Computed values

Compound & Symmetry & System & Method & Remark & Result & lab value \\
\hline
Sc-Ag-Zn compound ScAg$_{2}$Zn$_{3}$ & P6/mmm & - & PBEsol & - & elastic modulus C$_{33}$ 211.4 GPa; elastic modulus C$_{44}$ 40.62 GPa; Drude plasma energy ħω_p averaged over directions 4.693 eV; Drude plasma frequency for light polarized in the basal plane 4.038 eV; bare c-axis plasma frequency ω$_{p}$,c 5.784 eV; direction-averaged ρλ 13.95 10⁻¹⁶ Ω m² & - \\
Sr2PbO4 & P21/m & - & PBEsol+D3(BJ) & - & calculated minimum direct energy gap 1.574 eV & Sr2PbO4 (orthorhombic Pbam): band gap = 1.75 eV (powder, 300 K, UV-Vis diffuse reflectance) \\
HPbSeCl & C2/m & - & DD-r2SCANH+SOC & - & calculated band gap 2.73 eV & - \\
rutile MgF$_{2}$ & P4$_{2}$/mnm & started as Pnnm & r2SCAN+D4 & - & total energy with respect to the rutile-type structure 0.00 meV atom⁻¹ & - \\
Ta-W-Mo compound Ta$_{2}$W$_{4}$Mo & R-3m & - & WC & - & electronic density of states near the Fermi level (within about 0.2 eV) 0.398 states/eV per atom & - \\
Sc-Rh compound Sc$_{5}$Rh & C2/m & - & PET-MAD-S 1.6 (machine-learned potential) & without LO-TO splitting & ω$_{max}$(Γ) 247 cm-1 & - \\
BaCdGa2Al & I-4m2 & - & LDA & - & atomic volume 22.2 A^3/atom & - \\
SiC & P6$_{3}$/mmc & - & HSE06 & - & electronic density of states near the Fermi level (within about 0.2 eV) 0.048 states/eV per atom & - \\
Cu-Hf-Sn compound CuHfSn & P6$_{3}$mc & - & r2SCAN & - & mass density 10.88 g/cm^3; ⟨d$_{NN}$⟩ 2.681 Å; unit cell dimension a 4.447 Å; cell parameter along the c axis 6.428 Å; mean distance between the hafnium site and the 14 closest atoms 3.065 Å & a = 4.437, c = 6.387 Å (polycrystal, powder X-ray diffraction) \\
InGa2AlO6 & R-3 & at 5 GPa & HSEsol & - & calculated minimum direct energy gap 4.698 eV & - \\
CsRbCaCl4 & I4mm & +2.4% biaxial strain in the (001) plane & PBEsol & - & strain energy per atom 5.017 meV atom⁻¹; average in-plane normal stress (+ tensile, − compressive) 0.940 GPa & - \\
YLuPBiO8 & I-4m2 & - & r2SCAN & without LO-TO splitting & ω$_{max}$(Γ) 1017 cm-1 & - \\